DFT results

MACE-MPA-0+D3(BJ) (machine-learned potential) gives copper iodide [P3m1, No. 156] a volume per atom of 25.3 A^3/atom. As measured, CuI (F-43m) has a volume of 27.74 Å³/atom (diffraction).

DFT (r2SCAN) predicts that KTe2Se6 [R-3m] has a density of 4.073 g/cm3, an average nearest-neighbor distance of 2.705 angstrom, a lattice parameter along the a axis of 9.512 angstrom, a lattice parameter c of 23.98 angstrom and a mean bond length between the K site and its 6 nearest neighbours of 3.700 angstrom.

DFT-PBE gives Si2GeC [P63mc] a lattice parameter along the a axis of 3.477 angstrom, a lattice parameter c of 11.92 angstrom, a density of 3.748 g/cm3, an average nearest-neighbor distance of 2.055 angstrom, a shortest center-to-vertex distance in the Ge coordination polyhedron of 2.293 angstrom and a longest center-to-vertex distance in the Ge coordination polyhedron of 2.400 angstrom.

DFT-PBE gives ordered K0.5Li0.5TaO3 [R3, No. 146] (-2.4% isotropic strain within the (0001) plane) a volume per atom of 12.4 A^3/atom.

DFT (r2SCAN) predicts that AgMg [Pm-3m, No. 221] (in the YAg lattice) has a mean density of states in a window of roughly ±0.2 eV centred on EF of 0.320 states/eV per atom, an average band velocity magnitude at EF of 13.24 10⁵ m/s, a Hill shear modulus of 11.68 GPa, a Hill-averaged Young's modulus of 26.50 GPa, an elastic modulus C11 of 18.85 GPa and an elastic modulus C12 of 8.68 GPa.

PET-OMAD-S+D3(BJ) (machine-learned potential) gives GeSbSe [Pnna, No. 52] (remark: without LO-TO splitting) a highest Γ-point phonon frequency of 299 1/cm.

PET-OMat-S (machine-learned potential) predicts that CoNi3Pd2 [Amm2, No. 38] ((001) plane strained biaxially by -3.6%, remaining dimensions unchanged) has a strain energy of 43.41 meV per atom and a mean in-plane stress σ∥ (positive = tensile) of -17.00 GPa.

EAM (force field) gives AgCu [P3m1, No. 156] a volume per atom of 14.9 A^3/atom.

DFT-PBEsol gives Ga8P7As [Cm] a computed Eg^dir of 0.848 eV.

DFT (r2SCAN) predicts that Al2HfO6Sr [R32, No. 155] (external pressure of 4 GPa) has a volume change of -1.965 %.

DFT-PBEsol gives cubic perovskite calcium stannate a computed band-gap energy of 1.70 eV. When CaSnO3 (Pnma) is measured, the band gap is 4.6 eV (powder, diffuse reflectance).

DFT-PBEsol gives silicon pyrophosphate [P63/m, No. 176] a computed band-gap energy of 6.00 eV.

DFT-PBEsol predicts that nickel chromate [Pnma, No. 62] has a density of 4.313 g/cm3, an average nearest-neighbor distance of 1.697 angstrom, a lattice parameter along the a axis of 9.947 angstrom, a b-axis lattice constant of 5.740 angstrom, a lattice parameter c of 4.711 angstrom and a mean bond length between the Ni site and its 6 nearest neighbours of 2.009 angstrom.

DFT-PBE predicts that tetranickel nitride [P-43m, No. 215] (-1% isotropic strain within the (001) plane) has a volume per atom of 10.9 A^3/atom.

PET-OMat-S (machine-learned potential) predicts that Li2MgMn3O8 [R-3m] (+2.4% uniaxial strain along [0001], other dimensions held) has a strain energy of 2.902 meV per atom and an axial stress under uniaxial loading (tensile positive) of 3.638 GPa.

DFT-PBE predicts that Be5Pt [F-43m, No. 216] has an incompressibility of 169 GPa.